DFT results

HSE06@PBE run on vacancy-ordered double perovskite Cs2SnCl6 (Fm-3m, no. 225), pressurized to 0.5 GPa finished: theoretical bandgap = 3.98 eV; vs observed: Cs2SnCl6 (Fm-3m) at ambient pressure: optical gap = 4.39 eV (powder, UV-vis absorption edge)
MACE-MPA-0 (machine-learned potential) run on Pb3ZrTi2O9 (P4/mmm) finished: lowest ω_opt(Γ) (< 0 if imaginary) = -211.5 cm⁻¹
LDA run on PbFeZr2O6 (P4/mmm) finished: net spin moment = 0.40 μ_B/atom
mBJ run on delafossite InCuO2 (R-3m, no. 166), pressurized to 1.5 GPa (remark: doubtful) finished: hole effective mass m_h* harmonically averaged over directions = 3.561 m_0